First-principles data

GST124 (GeSb2Te4) in R3m, two-dimensional structure, 1 layer; optB88-vdW (remark: doubtful); electron affinity (EA) 5.08 eV
ScSbSeTe2 in R3m; PBE+D3(BJ); formation energy -0.77 eV per atom
NiPdSi2 (100) surface in Pmn2_1, 10.2 Å film; PBEsol; vacuum work function 4.77 eV
Li2Ga in Cmcm, neutral V_Li (14-fold site), 36-atom cell; LAK; DOS near E_F (about ±0.4 eV) 0.240 states/eV per atom
TlBiCl4 (010) surface in Cmmm, 10.1 Å film; PET-MAD-S 1.6 (machine-learned potential); E_surf 0.04 J m-2
Mg3AsSb in Pmm2; PBE; a-axis length 4.416 Å; unit-cell parameter b 4.641 Å; unit cell dimension c 6.580 Å; ρ_calc 3.320 g/cm³; ⟨d_NN⟩ 2.747 Å; mean separation ⟨d⟩ between antimony and its 6 closest neighbors 2.869 Å
CoNiO4 in P2/m, two-dimensional structure, 1 layer; PBE+D3(BJ); DOS near E_F (about ±0.2 eV) 0.428 states/eV per atom; spin polarization around the Fermi energy -96.54 %; maximum local spin moment 0.733 Bohr magnetons
rhombohedral BiAlO3 (11-20) surface, 10.8 Å film; SevenNet-0 (machine-learned potential); E_surf 1.02 J m-2
alpha-cristobalite SiO2 in P41212, (001) surface, 12.4 Å film; r²SCAN; ionization potential (IP) 8.44 eV [measured: SiO2 (amorphous): ionisation energy = 9.4 eV]
Cs2HfTiBr6 in P-3m1; PBEsol; DOS near E_F (about ±0.4 eV) 0.414 states/eV per atom; spin polarization around the Fermi energy 9.95 %; maximum local spin moment 1.032 Bohr magnetons
InAg2Sb in Pmm2; LDA; mean separation ⟨d⟩ between indium and its 12 closest neighbors 3.098 Å
half-Heusler VFeSb (110) surface, 4.1 Å film; PBE (remark: doubtful); vacuum work function 4.23 eV
Al5PAs4 in I-4m2, (100) surface, 4.0 Å film; HSE06; calculated smallest valence-to-conduction band gap at the same k-point 2.850 eV
In3PAsSb in P3m1, (11-20) surface, 4.3 Å film; PBEsol; electron affinity (EA) 3.67 eV
ordered Si0.5Ge0.5 in C2/m; PBEsol; calculated smallest valence-to-conduction band gap at the same k-point 0.564 eV
ZrGeTe4 in Cmc2_1, two-dimensional structure, 2 layers; PBE+D3(BJ); calculated E_gap 0.45 eV [measured: ZrGeTe4 (Cmc21): optical gap = 0.5 eV (roughly, an indirect gap, at room temperature, from a Tauc plot, on bulk flakes)]
In2GeSiO7 in Cm; PBE; a-axis length 6.721 Å; unit-cell parameter b 8.863 Å; unit cell dimension c 4.889 Å
ordered HfSn0.25Ge0.25Si0.5O4 in P-4m2; r²SCAN (remark: doubtful: it includes the strain energy of another functional's geometry); enthalpy of mixing ΔH_mix from the I-4m2 end members Hf2SnSiO8 and Hf2GeSiO8 2.380 meV per atom
Ge3C in P3m1; PET-OMat-S (machine-learned potential); modulus of rigidity (Hill average) 47.84 GPa; VRH Young's modulus 119.8 GPa; stiffness matrix element C11 131.1 GPa; stiffness matrix element C12 46.60 GPa; stiffness matrix element C13 46.81 GPa; stiffness matrix element C33 193.9 GPa
ZrSiC2 in P3m1, Ga_Si (site 1 of 3), 16.7% Ga; LDA (remark: doubtful); total magnetic moment per cell 0.000 Bohr magnetons; maximum local spin moment 0.000 Bohr magnetons
Na2LiNi3O6 (001) surface in P-1, 18.6 Å film; PBEsol; magnetization M 0.25 μB per atom
ZrNb in P2_1/m; PBEsol; shortest interatomic distance d_min 2.742 Å
lithium calcium silicate (Li2CaSiO4) in I-42m, (100) face, 10.0 Å film; PBEsol; ionization potential (IP) 6.87 eV
InBAl2Sb3P in Amm2; PBEsol; calculated E_gap 0.00 eV
SnGeSiN4 in P21/m, Ga substituting for Sn, 1 in 4; r²SCAN+rVV10 (remark: doubtful: it includes the strain energy of another functional's geometry); substitution energy E_sub -0.23 eV
SnSi2Ge3 (100) surface in I-4m2, 6.1 Å film, hydrogen-capped; PBE; ionization potential (IP) 4.52 eV
TiNbCN in R3m, Cl_C, 14.3% Cl; PBEsol; DOS near E_F (about ±0.4 eV) 0.406 states/eV per atom
InGaTe2 in P2/m; PBE; DOS near E_F (about ±0.4 eV) 0.445 states/eV per atom
rock-salt BaO in Fm-3m, (110) surface, 9.8 Å film; PBEsol; electron affinity (EA) 1.22 eV [measured: BaO (Fm-3m): electron affinity = 0.57 eV]
Al7As4Sb3 in R3m, Ga_Al (site 6 of 7), 1 in 21; PBEsol; a-axis length 4.163 Å; unit cell dimension c 71.56 Å; average of the 4 shortest interatomic distances from the doping site 2.506 Å; relative change in mean atomic volume -0.016 %
Hf2TiNbN4 in Pmmm, neutral Nb_Ti, 32-atom cell; PBEsol; avg. 1NN radial relaxation around the defect (+ outward, − inward) 0.050 Å; maximum host-atom displacement Δr_max 0.050 Å
ordered W0.5Mo0.5O3 in Amm2, two-dimensional structure, 2 layers; LDA (remark: doubtful); vacuum work function 8.85 eV